DFT results

Calculations on Y₂ReRu₂ (Immm) with MACE-MPA-0 (machine-learned potential) yield a bulk modulus of 134 GPa.
Calculations on C₆H₉BF₃NO (P2₁/c) with SevenNet-l3i5+D3(BJ) (machine-learned potential) yield a bulk modulus of 12 GPa.
With CHGNet 0.3.0 (machine-learned potential), we obtain for Cs2RuF6 (P-3m1) a bulk modulus of 17 GPa.
With HSE06, we obtain for BAl₃P₃As (P3m1) a bulk modulus of 94 GPa.
With r2SCAN, we obtain for BaPt (P6₃/mmc) a bulk modulus of 54 GPa.
With MACE-MPA-0 (machine-learned potential), we obtain for V₂MoTiN₄ (P6̄m2) a bulk modulus of 359 GPa.
With PBEsol, we obtain for Y₂S₃ (P2₁/m) a bulk modulus of 64 GPa.
With SevenNet-l3i5 (machine-learned potential), we obtain for Pb₄MgSeTe₄ (I4/mmm) a bulk modulus of 34 GPa.
With r2SCAN, we obtain for TlRhS₂ (R3m) a bulk modulus of 72 GPa.
Calculations on Ti₃NbCo₄ (R3̄m) with PET-OMat-S (machine-learned potential) yield a bulk modulus of 168 GPa.
With PBEsol, we obtain for Mg₃BeN₂O (P4/mmm) a bulk modulus of 131 GPa.
With PBEsol, we obtain for Ta₂CrZn (P4/mmm) a bulk modulus of 200 GPa.
With EAM (force field), we obtain for Pd3Ni5 (P4/mmm) a bulk modulus of 151 GPa.
Calculations on FeMg₆Ge₂ (P6̄2m) with PBEsol yield a bulk modulus of 56 GPa.
Calculations on Ir₅Cu (P4/mmm) with optPBE-vdW yield a bulk modulus of 280 GPa.
As measured, MoS2 (P63/mmc) has a bulk modulus of 53.4 GPa (powder, energy-dispersive synchrotron XRD in a diamond anvil cell). With rVV10, we obtain for MoS₂ (R3̄m) a bulk modulus of 49 GPa.